Crystal	Symmetry	Case	Functional	Remark	Result	experiment
SnBi	I4̄m2	+1.2% biaxial strain in the (100) plane	DFT-r2SCAN	-	volume 31.3 Å³/atom	-
B4N3P	Pmm2	+3.6% uniaxial strain along [010]	GFN1-xTB (tight binding)	-	E_strain 15.97 meV/atom; axial stress under uniaxial loading (tensile positive) 18.88 GPa	-
δ-niobium mononitride	-	-	DFT-r2SCAN	-	average DOS within approximately ±0.2 eV of the Fermi level 0.472 states/eV per atom; mean Fermi velocity ⟨vF⟩ 8.640 10⁵ m/s; arithmetic mean of the Voigt and Reuss shear moduli 137.6 GPa; Hill-averaged Young's modulus 361.8 GPa; C11 688.3 GPa; C12 142.5 GPa	shear modulus 165 GPa (Voigt average of elastic constants measured by neutron scattering), Young's modulus 400 GPa (sound velocity), C11 608 GPa (295 K, neutron scattering), C12 134 GPa (295 K, neutron scattering)
NbTi3Si2Ge2	Pmmm	+2% uniaxial strain along [001]	DFT-r2SCAN	-	volume 15.6 Å³/atom	-
InAlPSb	Pmm2	+1% biaxial strain in the (001) plane	RPBE	-	computed Eg (direct) 0.259 eV	-
TaNbO₅	P2/m	+3.38% shear strain between [010] and [100]	HSE06@PBE	-	computed Eg (direct) 4.177 eV	-
V₂O₂ClBr	-	2D sheet, +0.8% biaxial strain in its plane	DFT-PBE	-	computed electronic band gap 0.00 eV	-
WTi₄C₅	R3̄m	-2.25% biaxial strain in the (0001) plane	PET-OMat-S (machine-learned potential)	-	E_strain 18.23 meV/atom; average in-plane normal stress (+ tensile, − compressive) -13.07 GPa	-
Ba₂TiSnO₆	P4/mmm	+3% uniaxial strain along [110]	DFT-HSE06	-	computed Eg (direct) 3.248 eV	-
ZrNBr	-	sheet, +1% biaxial strain in its plane	DFT-PBEsol	-	conduction band minimum below the vacuum level 4.68 eV	-
MoPtSe₂Te₂	-	2D sheet, on the lattice of ZrPtSe2Te2	DFT-r2SCAN	-	average DOS within approximately ±0.2 eV of the Fermi level 0.326 states/eV per atom; electron spin polarization in an energy window around EF 93.58 %; maximum local spin moment 1.856 Bohr magnetons	-
HfWN2	P-6m2	-	LAK	-	average DOS within approximately ±0.2 eV of the Fermi level 0.391 states/eV per atom; mean Fermi velocity ⟨vF⟩ 6.230 10⁵ m/s	-
Lu2O3	P-3m1	-	DFT-PBEsol	-	lowest optical-branch frequency at the BZ center (negative for an imaginary mode) 106.2 cm^-1; average electronic part of the relative permittivity 4.375	Lu2O3 (Ia-3): electronic permittivity 4
39R-SiC	R3m	-	SevenNet-l3i5+D3(BJ) (machine-learned potential)	-	volume 10.3 Å³/atom	SiC (P3m1): volume 10.34 Å³/atom (diffraction)
spinel mercury thiochromite	-	+0.5% uniaxial strain along [001]	CHGNet 0.3.0 (machine-learned potential)	-	volume 19.7 Å³/atom	-
Sn3C2Ge	P3m1	-	rev-vdW-DF2	-	volume 20.0 Å³/atom	-
WMo₃S₈	Pmm2	-3% biaxial strain in the (010) plane	MACE-MPA-0+D3(BJ) (machine-learned potential)	-	volume 17.1 Å³/atom	-
cubic perovskite SrNbO₃	-	-1.5% uniaxial strain along [110], other dimensions held	DFT-PBE	-	E_strain 2.554 meV/atom; axial stress under uniaxial loading (tensile positive) -4.199 GPa	-
RhCu	Pm-3m	at 12 GPa	DFT-r2SCAN	-	average DOS within approximately ±0.2 eV of the Fermi level 1.864 states/eV per atom; mean Fermi velocity ⟨vF⟩ 2.869 10⁵ m/s; enthalpy relative to the Cmmm phase -4.300 meV/atom	-
WMoRu₆	P6̄m2	+1% biaxial strain in the (0001) plane	DFT-PBEsol	-	average DOS within approximately ±0.2 eV of the Fermi level 1.005 states/eV per atom; E_strain 5.622 meV/atom; average in-plane normal stress (+ tensile, − compressive) 6.207 GPa	-
SnSi3	R3m	on the lattice of GeSi3	DFT-r2SCAN	-	average DOS within approximately ±0.2 eV of the Fermi level 0.082 states/eV per atom	-
tetragonal perovskite strontium zirconium oxide	-	+2.4% biaxial strain in the (001) plane, other dimensions held	DFT-PBEsol	-	avg. NN distance rNN 2.214 Å; min. Sr–1NN distance 2.652 Å; longest Sr–X distance (X = first-shell neighbor) 2.941 Å	-
VNb₂CN₂	I4mm	-	DFT (LDA)	doubtful: it includes the strain energy of another functional's geometry	ΔHf -1.08 eV atom⁻¹	-
TaSbO₅	Cmcm	-	mBJ	-	electron effective mass 0.44 m_0	-
MgAuP	P6̄2m	on the lattice of MgAgP	DFT-PBE	-	avg. NN distance rNN 2.596 Å; mean distance between the gold site and the 4 closest atoms 2.616 Å	-
germanium(II) fluoride	P2₁2₁2₁	-	DFT-PBEsol	-	electron effective mass 0.95 m_0	-
AgCuBr2	R-3m	-	PET-OMat-S (machine-learned potential)	without LO-TO splitting	highest optical phonon frequency at Γ 132 cm^-1	-
HgZn₄S₅	R3m	-0.5% uniaxial strain along [1-100]	DFT-PBEsol	-	lattice parameter c 47.71 Å; density ρ 5.083 g/cc; avg. NN distance rNN 2.335 Å; min. Zn–1NN distance 2.304 Å; longest Zn–X distance (X = first-shell neighbor) 2.343 Å; avg. transverse strain εT 0.154 %	-
SiGe	P63/mmc	-	AM05	-	bulk modulus 85 GPa	-
In₂GeSiO₇	Cm	-	MACE-MPA-0+D3(BJ) (machine-learned potential)	-	volume 12.7 Å³/atom	-
Pb5Se3Te2	C2/m	-0.8% biaxial strain in the (0001) plane	DFT-r2SCAN	-	E_strain 0.916 meV/atom; average in-plane normal stress (+ tensile, − compressive) -0.566 GPa	-
In₂Ga₂AlP₅	R3m	-3.6% biaxial strain in the (0001) plane	DFT-r2SCAN	-	perpendicular strain ε⊥ along the (0001) normal 1.885 %	-